* PbMnF<sub>6</sub> [R-3m, no. 166]: vdW-DF-C09 net spin moment 0.38 μ_B/atom
* L12 triiron aluminide: DFT-LDA net spin moment 1.67 μ_B/atom [expt.: Fe3Al (Fm-3m): saturation moment per atom 1.3 μB]
* ZrNi<sub>3</sub>Si<sub>2</sub> [P6/mmm, no. 191]: DFT (PBEsol) net spin moment 0.12 μ_B/atom
* Co<sub>4</sub>CuAgAl<sub>4</sub> [Pm, no. 6]: HSE06 hybrid DFT (remark: doubtful: the cell isn't fully relaxed) net spin moment 0.63 μ_B/atom
* ScMn<sub>2</sub>Si<sub>2</sub> [I4/mmm, no. 139], at the lattice parameters of DyMn<sub>2</sub>Si<sub>2</sub>: TM net spin moment 0.77 μ_B/atom
* TaMnPt<sub>2</sub> [Fmmm, no. 69]: DFT (PBEsol) net spin moment 0.67 μ_B/atom
* Sr<sub>2</sub>Mn<sub>2</sub>OSe<sub>2</sub>F<sub>2</sub> [I4/mmm, no. 139]: DFT-LDA net spin moment 0.00 μ_B/atom
* Ti<sub>3</sub>RuCd<sub>2</sub> [P4/mmm, no. 123]: r2SCAN+D3(BJ) net spin moment 0.03 μ_B/atom
* Li3IrO4 [Cmmm]: HSE06 hybrid DFT (remark: not the ground state) net spin moment 0.25 μ_B/atom
* Fr<sub>2</sub>MoOI<sub>5</sub> [I4mm, no. 107]: HSE06 hybrid DFT (remark: not the ground state) net spin moment 0.11 μ_B/atom
* cubic perovskite SrFeO3 [Pm-3m], +4.5% uniaxial strain along [001]: vdW-DF net spin moment 0.72 μ_B/atom [expt.: unstrained SrFeO3 (Pm-3m): saturation moment per atom 0.7 μB (in a saturating field, 4 K, pulsed-field magnetization along [111])]
* AgMnCdAlO4 [I-4]: mBEEF net spin moment 0.62 μ_B/atom
* ZrMnCoGe [F-43m], on the lattice of TiMnCoGe: WC net spin moment 0.00 μ_B/atom
* MnFe2Co [I4/mmm]: OFR2 net spin moment 1.16 μ_B/atom
* VGaFe2 [P4/mmm], on the lattice of VGaRu2: r2SCAN-L (remark: doubtful) net spin moment 0.64 μ_B/atom
* Ni<sub>9</sub>Ga<sub>2</sub>Ge [P-3m1, no. 164]: r2SCAN+rVV10 net spin moment 0.19 μ_B/atom
* ScMnFeCo<sub>3</sub> [R3m, no. 160]: DFT-LDA net spin moment 1.60 μ_B/atom
* CoCu [P63/mmc]: HSE06 hybrid DFT net spin moment 0.94 μ_B/atom
* CaMnSe<sub>2</sub>O<sub>8</sub> [C2/m, no. 12], at the lattice parameters of CaMnS<sub>2</sub>O<sub>8</sub>: DFT (PBEsol) net spin moment 0.42 μ_B/atom
* ZrNb2ReS8 [P3m1], +1.6% (0001) biaxial strain, out-of-plane dimension fixed: vdW-DF (remark: doubtful: a missing or small moment may come from starting with too little spin, or none) net spin moment 0.00 μ_B/atom
* hcp nickel, [1-100]–[11-20] shear strain: +4.5%: HSE06 hybrid DFT (remark: doubtful: the cell isn't fully relaxed) net spin moment 0.90 μ_B/atom [expt.: unstrained Ni (Fm-3m): saturation moment per atom 0.606 μB (extrapolated to 0 K)]
* MnFe<sub>2</sub>Ni<sub>3</sub> [P2/m, no. 10]: DFT (PBEsol) net spin moment 1.45 μ_B/atom
* MnZn3Te4 [P-42m], +1.6% biaxial strain in the (110) plane: r2SCAN meta-GGA net spin moment 0.00 μ_B/atom
* Sc3CoIn2 [P4/mmm], -2.4% biaxial strain in the (110) plane: PBEsol+SOC net spin moment 0.06 μ_B/atom